Computed values

HSE gives In3GaP3As (space group Cm, monoclinic) ((001) plane strained biaxially by +2.4%) a lattice constant a of 14.02 Å, a lattice constant b of 4.227 Å, a lattice constant c of 7.056 Å, a density of 4.712 g/cm³, a mean distance to the nearest neighbour of 2.506 Å and a shortest distance from In to its first shell of neighbours of 2.552 Å. PET-OMat-S (machine-learned potential) gives TiNb2Mn3 (space group P4/mmm, tetragonal) a formation energy of -0.21 eV per atom. AFQMC gives BeGeP2 (space group I-42d, tetragonal) a cohesive energy of 3.997 eV/atom. r²SCAN predicts that Ta2Mo2CN (space group Pm, monoclinic) has a mean distance from the Mo site to its 3 nearest neighbours of 2.131 Å. GGA-PBEsol predicts that MgCd2S3 (space group P-3m1, trigonal) has a static dielectric constant of 24.0. r²SCAN gives BaYSe2F (space group P4/mmm, tetragonal) ((001) plane strained biaxially by -1%) (remark: without LO-TO splitting) a highest zone-center phonon frequency of 419 cm⁻¹. PET-OMat-S (machine-learned potential) gives Hf2V2C3N (space group Pmmm) a formation energy of -0.80 eV per atom. MACE-MPA-0 (machine-learned potential) gives Ta2CrCo (space group I4/mmm) a volume of 14.6 Å³ per atom. LDA (VWN) predicts that Zr3AgZn2 (space group P4/mmm) has a density of states within about 0.2 eV of the Fermi level of 0.785 states/eV per atom. GGA-PBEsol predicts that Zr4PdPt3Ge4 (space group P-43m, cubic) has a computed smallest direct gap of 0.995 eV. GGA-PBEsol predicts that NbB4 (space group Immm) has a computed band gap of 0.00 eV. MACE-MPA-0 (machine-learned potential) predicts that Ba4BiAsO8 (space group Cmmm, orthorhombic) (ε_[100] = -0.75%, uniaxial) (remark: without LO-TO splitting) has a highest zone-center phonon frequency of 611 cm⁻¹. HISS predicts that Co2Al2Si (space group P-3m1) has a density of states within about 0.2 eV of the Fermi level of 0.389 states/eV per atom, a shear modulus (Hill average) of 109.3 GPa, a Young's modulus (Hill average) of 275.5 GPa, an elastic constant C11 of 334.1 GPa, an elastic constant C12 of 157.6 GPa and an elastic constant C13 of 102.2 GPa. HSE predicts that rubidium hexafluorohafnate (space group Fm-3m, cubic) has a density of 4.279 g/cm³, a mean distance to the nearest neighbour of 2.251 Å and a lattice constant a of 8.960 Å. HSE predicts that wolframite-type nickel molybdate (space group P2/c, monoclinic) (ε_[100] = -2.4%, uniaxial) (remark: not the ground state) has a largest spin moment on one atom of 1.741 μB, an energy relative to the unstrained cell of 3.253 meV/atom and a uniaxial stress, positive in tension of -4.067 GPa. When unstrained NiMoO4 (C2/m) is measured, the ordered moment is 1.45 μB (for Ni, 1.5 K, neutron powder diffraction). r²SCAN predicts that Sc2TiTe4 (space group Cmmm, orthorhombic) (remark: without LO-TO splitting) has a highest zone-center phonon frequency of 229 cm⁻¹.